DFT results

| formula | symmetry | case | functional | V/N [Å3/atom] | measured |
|---|---|---|---|---|---|
| TaTe4 | P4/mcc | -0.8% uniaxial strain along [001] | PBEsol | 28.5 | unstrained TaTe4 (P4cc): volume 28.89 Å³/atom (diffraction) |
| K2TlTaSe4 | I-42m | - | PET-OMat-S (machine-learned potential) | 33.5 | - |
| PbLa2SnO6 | R3 | - | PBEsol | 16.0 | - |
| Mg2EuAs2 | P-3m1 | -1% biaxial strain in the (0001) plane | r2SCAN | 23.9 | - |
| PdSn | P63/mmc | - | r2SCAN | 20.1 | PdSn (Pnma): volume 18.74 Å³/atom (diffraction) |
| rhombohedral perovskite LaAlO3 | - | -1.5% biaxial strain in the (0001) plane | r2SCAN | 10.7 | unstrained LaAlO3 (R-3c): volume 10.85 Å³/atom (diffraction) |
| HfZr2C3 | P3m1 | - | PBEsol | 15.9 | - |
| SrAl2S4 | Cccm | - | PET-OMat-S (machine-learned potential) | 24.1 | - |